lithium carbonate in C2/m was studied in RPBE+D3 (remark: doubtful: it includes the strain energy of another functional's geometry), where its ΔE_f equals -1.8 eV per atom. As measured, Li2CO3 (C2/c) has a formation enthalpy of -1215 kJ/mol (298 K).
Substitutional tin on the indium site (SnIn) (site 2 of 3) in In3GaSbBi3 in Pmm2 (16.7% Sn) was studied in DFT (LDA), where its DOS near E_F (about ±0.4 eV) equals 0.351 states/eV per atom.
ordered Ta0.5Nb0.5As0.5P0.5(010) surface in Pc (14.5 Å film) was studied in BLYP, where its work function Φ equals 3.7 eV.
Within PET-OMat-S (machine-learned potential), the neutral iron vacancy (VFe) in iron palladium in P63/mmc (36-atom cell, Fe-rich) is found to have a ΔE_f of 1.2 eV.
Within PET-OMAD-S (machine-learned potential), MoGeSi in I4mm is found to have a wavenumber of the lowest-lying optical phonon at the Brillouin zone centre (negative if imaginary) of 199.6 cm-1.
A (110)-oriented surface of Li3Ag intermetallic in Fm-3m (11.3 Å film) was studied in PBE+D4, where its work function Φ equals 3.3 eV.
molybdenum(110) surface (15.7 Å film) was studied in DFT-PBE, where its work function Φ equals 4.5 eV. In experiments on it, the work function is 4.95 eV ((110) face).
Within r2SCAN+rVV10, Be10ZnCdO12 in P1 is found to have an electron effective mass m* of 0.60 m_e.
Within DFT-PBEsol, the neutral tungsten vacancy (VW) in ditungsten boride in I4/mcm (24-atom cell, W-rich) is found to have a ΔE_f of 2.8 eV.
Within DFT-PBEsol, vanadium mononitride(110) surface in F-43m (7.7 Å film) is found to have a calculated E_g of 0.0 eV. As measured, bulk VN (NaCl type, Fm-3m) has a band gap of 0 eV (a metal, no gap).
The neutral ruthenium vacancy (VRu) in pyrite-type ruthenium disulphide in Pa-3 (24-atom cell, Ru-rich) was studied in DFT-r2SCAN, where its ΔE_f equals 3.7 eV.
Within PET-MAD-S 1.6 (machine-learned potential), Nb2MoN3 (niobium molybdenum nitride) in Cmcm is found to have a wavenumber of the lowest-lying optical phonon at the Brillouin zone centre (negative if imaginary) of 165.8 cm-1.